cotunnite-type zirconia (Pnma, no. 62) by the RPA on the bulk modulus (on r2SCAN's orbitals) => bulk modulus by the RPA 255 GPa [experiment: bulk modulus = 316 GPa (OII)]
Co4NiIr5 (R3m) by r2SCAN (remark: the magnetic order is undecided) => magnetic moment 0.0 μB/atom
Mn3SiSe5 (C2/m, no. 12) by r2SCAN+rVV10 => volume 21 Å³/atom
In2CoY (Imma, no. 74) by r2SCAN => density 7.28 g/cm³, energy above competing phases 77 meV/atom, cohesive energy 3.78 eV/atom, states at Fermi level 0.53 per eV per atom
ThGaSi (P6/mmm) by r2SCAN => formation energy -0.7 eV/atom
AlZn3Cu8Ti4 (Pm-3m, no. 221) by r2SCAN => volume 13 Å³/atom
Cu2La2O5 (Pnma, no. 62) by r2SCAN+U => volume 16 Å³/atom [experiment: Cu2La2O5 (Pbam): volume = 12.44 Å³/atom (10 K, diffraction)]
Cr12O17 (C2, no. 5), double counting: following, bands: r2scan, kelvin: 600 by r2SCAN+DMFT at 600 K, paramagnetic => gap of the paramagnet by DMFT 1.3 eV, paramagnet's largest lasting local moment along one axis by DMFT 3.07 μB, largest instantaneous local moment along one axis by DMFT 3.25 μB
Mo2Mg3O6 (C2/m, no. 12) by r2SCAN+U => shear modulus 104 GPa, Young's modulus 254 GPa
niobium oxyphosphate (P-4m2, no. 115), (100) facet by r2SCAN => surface energy 1.4 J/m2
Cr2CuAs2 (P3m1) by r2SCAN+rVV10 => largest atomic moment 3.46 μB, magnetisation 0.97 T, size of the spin polarisation at Fermi level 100 %, lead of parallel spins over the best other order 36 meV per magnetic atom
AlCdTh5As3 (Amm2, no. 38) by r2SCAN => formation energy -1.0 eV/atom
MoAl2GaTe6 (P1, no. 1) by r2SCAN+rVV10 => formation energy -0.4 eV/atom
RuSb2Te4 (C2/m, no. 12), non-spin-polarized by r2SCAN => volume 33 Å³/atom
TiGeMoO6 (P-1, no. 2) by r2SCAN+U => density 5.57 g/cm³, energy above competing phases 26 meV/atom
Be2Co4Mo3W3C2 (F-43m, no. 216) by PBEsol => volume 11 Å³/atom